First-principles data

SbNbF8 (Cmmm) | PBE+D3(BJ) | ΔH_f -2.66 eV per atom
Ba2YInSe5 (Cmc2_1), under biaxial strain of +1% in the (001) plane, other dimensions fixed | HSE06@PBE | calculated lowest direct band-gap energy E_dir 1.973 eV [lab value: unstrained Ba2YInSe5 (Cmc21): band gap 2.31 eV (powder, diffuse reflectance)]
L12 HfAl3 | GGA-PBE (remark: doubtful) | average Fermi velocity 7.619 10⁵ m/s
Mg3Be3Zn2S8 (C2/m) | r²SCAN | ΔH_f -1.03 eV per atom
tetragonal BaFe2As2, (001) plane strained biaxially by +2% | MS2 | electronic density of states near the Fermi level (within about 0.2 eV) 0.571 states/eV per atom | elastic strain energy 4.717 meV per atom | mean in-plane stress (negative in compression) 2.122 GPa
ordered Ga1.5Al1.5PN2 (Cm) | GGA-PBEsol | directional harmonic mean hole mass ⟨1/m_h*⟩⁻¹ 0.779 m₀
PbCdTe2 (Cm) | r²SCAN+rVV10 (remark: doubtful: it includes the strain energy of another functional's geometry) | ΔH_f -0.32 eV per atom
CdCl2 (P-4m2) | PBE+D3(BJ) | ρ_calc 3.572 g/cm³ | mean nearest-neighbor separation 2.496 angstrom | unit-cell parameter a 4.048 angstrom | minimum distance from Cd to any other atom 2.496 angstrom [lab value: CdCl2 (rhombohedral, R-3m): density 4.08 g/cm³ (298 K)]
Bi2Te2Se, sheet, +0.8% biaxial strain in its plane | MACE-MPA-0 (machine-learned potential) (remark: without LO-TO splitting) | highest optical phonon frequency at Γ 185 1/cm
YVO3 (Imma), uniaxial strain ε = -1% along [010] | GGA-PBE | electronic density of states near the Fermi level (within about 0.2 eV) 0.538 states/eV per atom | DOS spin polarization near E_F 99.94 % | maximum spin magnetic moment on a single atom 1.762 μ_B [lab value: unstrained YVO3 (low-temperature perovskite phase (below 75 K), Pnma): ordered moment 1.72 μB (single crystal, for V, neutron diffraction magnetic refinement)]
AgCu2Al (R-3m) | EAM (force field) | lowest q = 0 optical phonon frequency ν_opt (minus sign if imaginary) 49.83 1/cm
wurtzite GaN, at 12 gigapascals | GW (G0W0@PBE) | calculated bandgap energy 3.39 eV [lab value: GaN (wurtzite, P63mc) at ambient pressure: band gap 3.44 eV (300 K)]
Pr2CuO4 (I4/mmm), uniaxial strain ε = -1% along [100] | GGA-PBEsol | atomic volume 12.8 Å³ per atom [lab value: unstrained Pr2CuO4 (I4/mmm): volume 13.69 Å³/atom (diffraction)]
CoNiGeSi (Pm), +2% uniaxial strain along [001] | GGA-PBE | atomic volume 12.9 Å³ per atom
HgSb3 (Pm-3m) | DFT-LDA | atomic volume 25.4 Å³ per atom
Zn2PbGeO6 (R3) | SevenNet-l3i5 (machine-learned potential) | lowest q = 0 optical phonon frequency ν_opt (minus sign if imaginary) 96.08 1/cm
ordered Si0.5Sn0.5 (R3m) | rVV10 (remark: doubtful) | electronic density of states near the Fermi level (within about 0.2 eV) 0.107 states/eV per atom
Ti3AlC2 (P63/mmc) | r²SCAN | ΔH_f -0.93 eV per atom
Hf5TiN6 (P4/mmm), +2% uniaxial strain along [100], other dimensions held | r²SCAN | electronic density of states near the Fermi level (within about 0.4 eV) 0.333 states/eV per atom
zinc-blende MgSe | HSE | calculated bandgap energy 3.65 eV [lab value: band gap 4.05 eV (zinc blende, 300 K)]
AlBN2 (P-6m2) | PBEsol0 | calculated lowest direct band-gap energy E_dir 4.261 eV
TiMoCN (R3m) | PW91 (remark: doubtful: it includes the strain energy of another functional's geometry) | ΔH_f -0.78 eV per atom
SrSiCO (P3m1) | DFT-LDA | electronic density of states near the Fermi level (within about 0.2 eV) 0.926 states/eV per atom | average Fermi velocity 1.524 10⁵ m/s
Se (Pbam) | LAK (remark: doubtful: it includes the strain energy of another functional's geometry) | energy difference ΔE with respect to the C2/m phase 18.92 meV per atom
ordered Hf0.5Zr0.5O2 (P4/nbm) | r²SCAN | atomic volume 11.0 Å³ per atom
In2PAs (P3m1), -1% uniaxial strain along [0001] | DFT-LDA (remark: without LO-TO splitting) | highest optical phonon frequency at Γ 315 1/cm
GaAlO3 (Cm), (001) plane strained biaxially by +1% | GGA-PBE | calculated bandgap energy 2.89 eV [lab value: GaAlO3 (alloy, R-3c): band gap 6.45 eV (film, XPS energy-loss onset)]
Co4NiAl5 (P4/m), (001) plane strained biaxially by -2.4% | GGA-PBE | atomic volume 11.6 Å³ per atom
GeTe (Pnma) | rVV10 | ΔH_f -0.11 eV per atom [lab value: GeTe (R3m): formation enthalpy -49.5 kJ/mol (powder, 298 K)]
NaFeO2 (C2/m), (001) plane strained biaxially by +2% | CHGNet 0.3.0+D3(BJ) (machine-learned potential) (remark: doubtful) | elastic strain energy 5.260 meV per atom | mean in-plane stress (negative in compression) 4.024 GPa
fluorite-type PbF2, (111) plane strained biaxially by +3% | GGA-PBEsol (remark: without LO-TO splitting) | highest optical phonon frequency at Γ 248 1/cm [lab value: unstrained PbF2 (Fm-3m): highest zone-centre phonon 257 cm⁻¹ (300 K, Raman scattering)]
YGa3Al4N8 (Pm) | HSE06@PBE | calculated bandgap energy 3.61 eV